Calculated properties

Crystal, Symmetry, Functional, Result, experiment
Sr2Pb4Sb3As, Cm, GGA-PBEsol, highest zone-centre vibration of the computed cell 151.9 cm⁻¹, -
Au3CuAg4Sb4, No. 121, r²SCAN, density of states within about 0.4 eV of the Fermi level 0.306 states/eV per atom, -
ScAgZnAl, F-43m, PET-OMAD-S (machine-learned potential), energy of formation -0.36 eV per atom, -
AlRu, No. 198, r²SCAN, volume 13.8 Å³ per atom, AlRu (Pm-3m): volume 13.39 Å³/atom (diffraction)